Computed values

intermetallic TaRh<sub>2</sub>Al<sub>5</sub> (space group I4/mmm); DFT (r2SCAN); volume per atom 14.7 Å³ per atom
LaIrPdSb<sub>2</sub> (lanthanum iridium palladium antimonide) (space group P4/nmm), under uniaxial strain of -1.5% in the [001] direction; DFT (PBEsol); volume per atom 21.8 Å³ per atom
Ni<sub>8</sub>Al<sub>2</sub>P (nickel aluminum phosphide) (space group Immm), under uniaxial strain of +1.2% in the [100] direction; DFT (PBEsol); volume per atom 11.2 Å³ per atom
ScC<sub>2</sub> (scandium carbide) (space group C2/c); HSE12s; volume per atom 11.5 Å³ per atom
C<sub>6</sub>H<sub>16</sub>O<sub>14</sub> (space group P-1), P = 8 GPa; r2SCAN+D3(BJ); volume per atom 6.1 Å³ per atom; vs observed: C6H16O14 (P-1) at ambient pressure: volume 7.50 Å³/atom (295 K, diffraction)
MgGa<sub>2</sub>SSe<sub>3</sub> (space group P1), under uniaxial strain of -1% in the [001] direction; DFT (PBEsol); volume per atom 24.2 Å³ per atom
C<sub>10</sub>H<sub>10</sub>FeN<sub>4</sub>O<sub>10</sub> (space group P-1), P = 1.5 GPa; r2SCAN+rVV10; volume per atom 8.9 Å³ per atom; vs observed: C10H10FeN4O10 (P-1) at ambient pressure: volume 10.39 Å³/atom (298 K, diffraction)
In<sub>2</sub>SnBr<sub>2</sub>I<sub>4</sub> (space group C2/m); DFT (PBEsol); volume per atom 35.7 Å³ per atom